Calculated properties

- ordered Zr0.75Hf0.25O2 (space group P-43m): PBEsol cell volume per atom 11 Å^3/atom
- ordered Hf0.5Zr0.5O2 (space group Cmmm), +3% biaxial strain in the (001) plane, other dimensions held: PBEsol (remark: without LO-TO splitting) maximum zone-center phonon frequency (no LO-TO splitting) 714 cm⁻¹
- ordered KSn0.5Ge0.5Cl3 (space group Pm), -1.5% biaxial strain in the (100) plane: LAK CBM effective mass 1.79 mₑ
- AlB6N7 (space group Fmm2): r2SCAN+D3(BJ) a 6.466 Å, unit-cell edge length b 18.25 Å, unit-cell parameter c 4.447 Å, D_calc 2.403 g cm⁻³, mean nearest-neighbour distance 1.461 Å, minimum distance from Al to its nearest neighbors 1.734 Å
- CsTlFBr (space group P4mm): PBE+rVV10L (remark: doubtful: it includes the strain energy of another functional's geometry) ΔH_f -1.8 eV per atom
- PNbC2 (space group P63mc): PBE+D3(BJ) electronic DOS in a window of about ±0.2 eV centered on the Fermi energy 0.719 states/eV per atom
- LaSb5O12 (space group R-3m), +1% biaxial strain in the (0001) plane: PET-OMat-S (machine-learned potential) cell volume per atom 15 Å^3/atom; vs experiment: unstrained LaSb5O12 (R-3m): volume = 13.96 Å³/atom (293 K, diffraction)
- In2VPO8 (space group Amm2), +2.4% biaxial strain in the (001) plane: PBEsol cell volume per atom 13 Å^3/atom
- ordered AlTe0.25Se0.5S0.25 (space group R3m): PET-MAD-S 1.6+D3(BJ) (machine-learned potential) cell volume per atom 25 Å^3/atom
- ordered Ta0.5Nb0.5As0.5P0.5 (space group Imm2), -1% biaxial strain in the (001) plane: PBE cell volume per atom 17 Å^3/atom
- SnZrS2Se2 (space group P-3m1): PET-OMat-S+D3(BJ) (machine-learned potential) G_Hill 24.10 GPa, Young's modulus E in the Hill approximation 59.32 GPa, C11 112.8 GPa, C12 29.60 GPa, C13 13.90 GPa, C33 38.88 GPa
- SiO2 (space group C2/c), -2.25% uniaxial strain along [100]: PBEsol CBM effective mass 0.56 mₑ; vs experiment: SiO2 (amorphous): electron mass = 0.5 m_e (film, tunnelling effective mass, thermally grown thin oxide, Fowler-Nordheim tunnelling)
- Ba2BiTaO6 (space group P4/mmm), on the lattice of Sr2BiTaO6: PBE (remark: doubtful) electronic DOS in a window of about ±0.2 eV centered on the Fermi energy 0.102 states/eV per atom
- Co2NiSn (space group F-43m): PBEsol cell volume per atom 13 Å^3/atom
- Fe2Co2PtNi (space group Amm2): vdW-DF magnetic moment 1.7 μB/atom
- Ba2TiSnO6 (space group P4/mmm), at 16 GPa: LAK (remark: doubtful) hole conductivity effective mass (directional harmonic mean) 1.129 mₑ